Mn₂RhB₂ [Cmmm] | r2SCAN-L | magnetization M: 1.23 μB/atom
LiLu₂RuO₆ [P2₁/c] | PBEsol+SOC | magnetization M: 0.30 μB/atom
Sr₂MnWO₆ [I4/m] | PBE0-1/3 (remark: not the ground state) | magnetization M: 0.50 μB/atom
Mg3Mn3Se4Te2 [P3m1] | r2SCAN+rVV10 (remark: not the ground state) | magnetization M: 1.25 μB/atom
FeGaSi [F4̄3m], in the FeGaGe lattice | HSEsol (remark: doubtful: the cells may be in different spin or electronic states, so their differences needn't come from the stated change) | magnetization M: 0.70 μB/atom
θ-MnN [I4/mmm], +1.5% uniaxial strain along [110] | PBEsol | magnetization M: 0.00 μB/atom
SrCaMn4P4 [Cmmm] | HSE06 | magnetization M: 1.93 μB/atom
Fe2RuCo3Ga6 [C2/m] | PBEsol | magnetization M: 0.02 μB/atom
FeNiO₃ [R3̄] | LDA | magnetization M: 0.09 μB/atom
Mn2Pd3Cu [P4/mmm] | LDA | magnetization M: 0.00 μB/atom
L12 MnPt₃ [Pm3̄m] | PBEsol | magnetization M: 1.05 μB/atom [lab value: saturation moment per atom = 1.03 μB (Cu3Au type, 77 K)]
Mn₂CdZnO₄ [I4̄2m], in the Mg₂CdZnO₄ lattice | HSE06 | magnetization M: 1.25 μB/atom
MgCrTeO₆ [P312] | PBEsol | magnetization M: 0.22 μB/atom
Mg₂Mn₃O₈ [P6₃mc] | r2SCAN | magnetization M: 0.69 μB/atom
L12 PtNi3 [Pm-3m] | r2SCAN | magnetization M: 0.71 μB/atom [lab value: saturation moment per atom = 0.415 μB (Cu3Au type, 0 K, ordered state)]
GdCo2IrPt2 [Imma] | HISS | magnetization M: 2.04 μB/atom
La2AlNiO6 [C2/m] | PBEsol+SOC | magnetization M: 0.10 μB/atom
V₂Se₅ [P2₁/m] | rVV10 | magnetization M: 0.17 μB/atom
MoCo [P4/mmm], in the MoIr lattice | optB88-vdW | magnetization M: 0.00 μB/atom
L21 HfCo₂Ga | TPSS | magnetization M: 0.25 μB/atom [lab value: saturation moment per atom = 0.135 μB (L2_1)]
MnCu₂Al Heusler alloy | PBEsol | magnetization M: 0.86 μB/atom [lab value: saturation moment per atom = 1 μB (extrapolated to 0 K)]
Fe₃Cu [I4/mmm] | r2SCAN+SOC | magnetization M: 2.11 μB/atom
ScPt2Ni [P4/mmm] | WC | magnetization M: 0.07 μB/atom
cubic spinel MgV₂O₄, -1.6% [001] uniaxial strain | r2SCAN+rVV10 (remark: not the ground state) | magnetization M: 0.57 μB/atom
Gd₃ScO [Pm3̄m], under 4.5 GPa pressure | PBEsol (remark: not the ground state) | magnetization M: 4.29 μB/atom
Sr₂MnZnO₂Se₂ [Cm], in the Sr₂MnZnO₂S₂ lattice | r2SCAN+rVV10 | magnetization M: 0.00 μB/atom
TaRe₂S₅Se [P3m1] | rVV10 | magnetization M: 0.07 μB/atom
Fe₂AlB₂ [Cmmm] | TPSS | magnetization M: 0.55 μB/atom [lab value: saturation moment per atom = 0.5 μB (orthorhombic AlFe2B2 type, powder, SQUID magnetometry)]
MnFePt2Ni4 [C222] | HSE06 | magnetization M: 1.44 μB/atom
MoSbF₆ [R3̄] | r2SCAN | magnetization M: 0.38 μB/atom
CrAu₈ [I4/mmm] | PBEsol+SOC | magnetization M: 0.48 μB/atom
V₂MnRu₃ [P4/mmm] | HSE06 (remark: not the ground state) | magnetization M: 0.84 μB/atom